{"formula": "Ag3ScIn2Te6", "sg": "C2", "xc": "DFT (LDA)", "mean atomic volume [A^3/atom]": 31.9}
{"formula": "RuGe2", "sg": "I4/mcm", "xc": "hybrid DFT (HSE06)", "c33 [GPa]": 325.6, "c44 [GPa]": 85.28, "highest Gamma-point phonon wavenumber of the calculated cell [1/cm]": 293.4, "Poisson's ratio (Hill)": 0.293, "aggregate compressional wave velocity V_P [km/s]": 5.743, "polycrystalline shear wave velocity [km/s]": 3.107}
{"formula": "ZnHfN2", "sg": "I4_1/amd", "xc": "DFT-PBEsol", "ΔH_f [eV/atom]": -1.06}
{"formula": "TlAgTe", "sg": "P-6m2", "xc": "DFT-PBEsol", "ΔH_f [eV/atom]": -0.13, "lab value": "TlAgTe (Pnma): formation enthalpy -64 kJ/mol, or -0.22 eV per atom (at 298 K, by electromotive force measurements)"}
{"formula": "BaMgHg2Al2", "sg": "P-3m1", "xc": "r2SCAN-L", "mean atomic volume [A^3/atom]": 25.1}
{"formula": "BaSrAgBi", "sg": "F-43m", "case": "at 6 GPa", "xc": "BLYP", "lowest Γ-point phonon frequency excluding acoustic modes (imaginary reported as negative) [1/cm]": 68.57}
{"formula": "Al4AsSbBi2", "sg": "P2/m", "case": "at 0.5 GPa", "xc": "DFT-PBEsol", "remark": "without LO-TO splitting", "maximum zone-center phonon frequency (no LO-TO splitting) [1/cm]": 272}
{"formula": "Ti2TaWN2", "sg": "P4mm", "xc": "DFT (LDA)", "ΔH_f [eV/atom]": -0.82}
{"formula": "RbCd4P2As", "sg": "R-3m", "case": "+1.5% biaxial strain in the (0001) plane, other dimensions held", "xc": "DFT (r2SCAN)", "lowest Γ-point phonon frequency excluding acoustic modes (imaginary reported as negative) [1/cm]": 35.57}
{"formula": "WPd2", "sg": "Immm", "case": "(001) plane strained biaxially by +1%", "xc": "EAM (force field)", "lowest Γ-point phonon frequency excluding acoustic modes (imaginary reported as negative) [1/cm]": 78.59}
{"formula": "Ca2AgAuO4", "sg": "C2/m", "xc": "hybrid DFT (HSE06)", "remark": "doubtful", "hole conductivity effective mass (directional harmonic mean) [m_e]": 0.868}
{"formula": "Cs2RbIrO6", "sg": "Fm-3m", "xc": "hybrid DFT (HSE06)", "mean atomic volume [A^3/atom]": 19.7}
{"formula": "BaScTe3", "sg": "C2/m", "xc": "DFT-PBEsol", "remark": "doubtful", "conduction-band effective mass [m_e]": 0.51}
{"formula": "TiNb2AlC2", "sg": "P3m1", "xc": "PET-OMat-S (machine-learned potential)", "bulk modulus B [GPa]": 178}
{"formula": "MgCdS2", "sg": "Pmmn", "xc": "hybrid DFT (HSE06)", "calculated lowest direct bandgap [eV]": 2.597}
{"formula": "kesterite Cu2ZnSnSe4", "sg": "I-4", "case": "+4.5% shear strain between [110] and [001]", "xc": "PET-OMAD-S+D3(BJ) (machine-learned potential)", "lowest Γ-point phonon frequency excluding acoustic modes (imaginary reported as negative) [1/cm]": 53.22}